First-principles data

Compound & Symmetry & Functional & Theoretical energy band gap [eV] & experiment \\
\hline
NbSnSe4 (niobium tin selenide) & P2/m & PBE+D3(BJ) & 0.00 & - \\
CrFeO3 (chromium iron oxide) & R3c & vdW-DF-cx & 0.49 & CrFeO3 (alloy, R-3c): band gap 1.67 eV (diffuse reflectance at room temperature) \\